r2SCAN gives CsSbP2S6 (space group P2_1, monoclinic) a cell volume per atom of 28.2 Å^3/atom.
r²SCAN+rVV10 predicts that Pd2Sr3O5 (space group Immm, orthorhombic) has a cell volume per atom of 14.5 Å^3/atom.
PBEsol predicts that Pd4Nb2Ba5 (space group P4/mmm, tetragonal) has a cell volume per atom of 33.0 Å^3/atom.
r2SCAN predicts that Ta3Li4Na5S12 (space group I-42m, tetragonal) has a cell volume per atom of 24.9 Å^3/atom.
r2SCAN gives Na2As2SeS3 (space group P1, triclinic) a cell volume per atom of 24.5 Å^3/atom.
r²SCAN+rVV10 gives Cs2NiF6 (space group Fm-3m) a cell volume per atom of 18.8 Å^3/atom.
r2SCAN predicts that Pt4Mg3Sc (space group Im-3m, cubic) has a cell volume per atom of 16.1 Å^3/atom.
When ZrSe3 (P21/m) is measured, the volume is 23.89 Å³/atom (diffraction). r²SCAN+rVV10 gives zirconium triselenide (space group P2_1/m, monoclinic) a cell volume per atom of 24.1 Å^3/atom.